Simulation summary

- AuHSe (space group P$\bar{1}$): HSE06+D3(BJ) (remark: doubtful: it includes the strain energy of another functional's geometry) formation energy 0.2 eV per atom
- europium tantalum oxide EuTaO4 (space group C2/c): PBEsol a 7.029 Å, unit cell dimension b 11.00 Å, lattice parameter c 5.085 Å, ρ$_{calc}$ 8.746 g/cm³, mean nearest-neighbour distance 1.978 Å, β angle of the conventional unit cell 130.0 deg
- Sc2Ni2Ge3 (space group Cmcm), -1.5% biaxial strain in the (001) plane: r²SCAN volume per atom 15 Å³/atom
- double perovskite Ca$_3$WO$_6$, uniaxially strained by -1.2% along [100]: HSE06 calculated energy gap 4.7 eV [experimental value: unstrained Ca3WO6 (P21/c): band gap = 3.6 eV (powder, diffuse reflectance)]
- Cd$_2$Zn$_2$Se$_3$Te (space group C2), (001) in-plane biaxial strain of +1%: mBEEF electron effective mass 0.11 m0
- BaSiOSe$_2$ (space group P2$_1$2$_1$2$_1$): HSE06 calculated energy gap 4.2 eV
- Y$_4$Zn$_3$Ga (space group R$\bar{3}$m): PBEsol formation energy -0.4 eV per atom
- Pb$_3$ZnS$_4$ (space group P$\bar{4}$3m): LMBJ calculated E$_g$ (direct) 2.239 eV
- ZrTa$_2$CrC$_4$ (space group R3m): PBEsol mean density of states in a window of roughly ±0.2 eV centred on E$_F$ 0.443 states/eV per atom, spin polarisation in the vicinity of the Fermi level 28.12 %, highest spin moment of any atom 1.659 μ_B
- Sn$_2$ZnO$_3$ (space group P2$_1$/m): r²SCAN+rVV10 electron effective mass 1.02 m0
- Ti4MoIr3 (space group I4/mmm): HSE06 volume per atom 15 Å³/atom
- ZrTa2Fe3 (space group P4/mmm), spins ferromagnetic: SCAN (remark: doubtful: it includes the strain energy of another functional's geometry) formation energy -0.2 eV per atom